Simulation summary

WVS3Se (space group P3m1), +0.5% biaxial strain in the (0001) plane by MS2 -> mean density of states in a window of roughly ±0.2 eV centred on EF 0.229 states/eV per atom, spin polarization around the Fermi energy -64.50 %, maximum local spin moment 0.933 Bohr magnetons
WCuAl4 (space group I4/mmm, tetragonal) by WC -> mean density of states in a window of roughly ±0.2 eV centred on EF 0.146 states/eV per atom
Ca6HfSe2S6 (space group Fm-3m, cubic) by r2SCAN -> ε∞ (isotropic average) 4.740, orientationally averaged refractive index in the long-wavelength limit 2.177, extraordinary minus ordinary refractive index 0.000
Sr2SnTe3 (space group Immm) by r2SCAN -> V/N 36.2 Å³ per atom
PtS2 (space group R-3m) by GFN1-xTB (tight binding) (remark: doubtful: it relaxed to a cell whose proportions differ from the given one's by over 8%) -> V/N 17.0 Å³ per atom; vs experiment: PtS2 (P-3m1): volume 18.26 Å³/atom (diffraction)
CsSbSTe (space group R3m, rhombohedral) by LDA -> Debye temperature from elastic constants 201.1 K
KNa2P (space group Fm-3m, cubic) by B3PW91 -> computed Eg^dir 2.269 eV
TaSi2 (space group P4/nmm) by r²SCAN+SOC -> mean density of states in a window of roughly ±0.2 eV centred on EF 0.290 states/eV per atom
Ca2Si3 (space group Immm, orthorhombic) by HSE06 -> mean density of states in a window of roughly ±0.2 eV centred on EF 0.334 states/eV per atom
MgLaAuZn (space group Imm2) by r2SCAN -> V/N 22.5 Å³ per atom
InGa5As6 (space group P31m, trigonal) by LDA (remark: doubtful: it includes the strain energy of another functional's geometry) -> E_form -0.29 eV atom⁻¹
Ti2HfCN2 (space group I4/mmm) by PBEsol -> computed electronic band gap 0.00 eV
Ga2PSb (space group R3m), +2.4% biaxial strain in the (0001) plane by r²SCAN+rVV10 -> V/N 25.0 Å³ per atom
In2AlAs3 (space group P-3m1, trigonal) by HSE06 (remark: doubtful) -> mean density of states in a window of roughly ±0.2 eV centred on EF 0.420 states/eV per atom
YNiInSi2 (space group I-4m2, tetragonal) by PBEsol -> V/N 17.2 Å³ per atom
TaAg2Al3 (space group P4mm) by MACE-MPA-0 (machine-learned potential) (remark: doubtful: the cell is unstable against strain in DFT) -> C44 20.58 GPa, Hill-averaged Poisson ratio 0.388, longitudinal wave velocity of the polycrystalline aggregate 4.278 km s⁻¹, polycrystalline transverse sound velocity 1.833 km s⁻¹, Debye temperature from elastic constants 242.1 K
ordered In0.25Ga0.75P (space group R3m, rhombohedral) by PBEsol (remark: doubtful) -> ε∞ (isotropic average) 10.94, orientationally averaged refractive index in the long-wavelength limit 3.308
Na2CdSiSeTe3 (space group Cm, monoclinic) by HSE06 -> E_form -0.65 eV atom⁻¹
ordered Pb2CdSe2.5Te0.5 (space group P-3m1, trigonal) by r2SCAN -> V/N 28.1 Å³ per atom
Zr4AgGa (space group I422) by HSE06 -> K0 110 GPa
Au2SiS3 (space group Cc, monoclinic) by PBEsol -> K0 20 GPa
CuPt-type In0.5Al0.5P by evGW0@r²SCAN -> computed electronic band gap 2.14 eV; vs experiment: In0.5Al0.5P (alloy, F-43m): smallest direct gap 2.69 eV (film, 5 K)
Sn9C (space group R3m, rhombohedral) by r²SCAN+rVV10+SOC -> mean density of states in a window of roughly ±0.2 eV centred on EF 0.194 states/eV per atom
TiZr5N6 (space group P4/mmm, tetragonal) by OFR2 -> mean density of states in a window of roughly ±0.4 eV centred on EF 0.362 states/eV per atom
TiIn (space group P4/mmm, tetragonal) by PET-OMAD-S (machine-learned potential) -> C44 83.55 GPa, Hill-averaged Poisson ratio 0.271, longitudinal wave velocity of the polycrystalline aggregate 4.789 km s⁻¹, polycrystalline transverse sound velocity 2.684 km s⁻¹, Debye temperature from elastic constants 336.6 K
ordered GaP0.8Sb0.2 (space group R3m, rhombohedral), on the lattice of In5P4Sb by r2SCAN -> average nearest-neighbor distance ⟨dNN⟩ 2.552 angstrom, mean distance between the gallium site and the 4 closest atoms 2.616 angstrom
Ag2BaGeCl6 (space group R3) by PBEsol -> electron band mass 0.87 m0
YSeF (space group P4/nmm, tetragonal) by PBEsol -> highest Γ-point phonon frequency of the simulation cell 323.4 cm^-1
MgCu4Tl (space group F-43m, cubic) by PBEsol -> E_form -0.02 eV atom⁻¹
ordered Cd0.25Hg0.25Zn0.5Te (space group Cm, monoclinic) by PBEsol -> longitudinal wave velocity of the polycrystalline aggregate 3.308 km s⁻¹, polycrystalline transverse sound velocity 1.692 km s⁻¹, Debye temperature from elastic constants 179.8 K
Ta6C5 (space group C2/m, monoclinic) by HSE06 -> V/N 11.9 Å³ per atom
ordered AlP0.2As0.8 (space group I-4m2, tetragonal) by PBEsol -> hole effective mass (harmonic mean over directions) 0.255 m0, G_Hill 40.76 GPa, Hill Young's modulus EH 103.5 GPa, C11 137.8 GPa, C12 31.21 GPa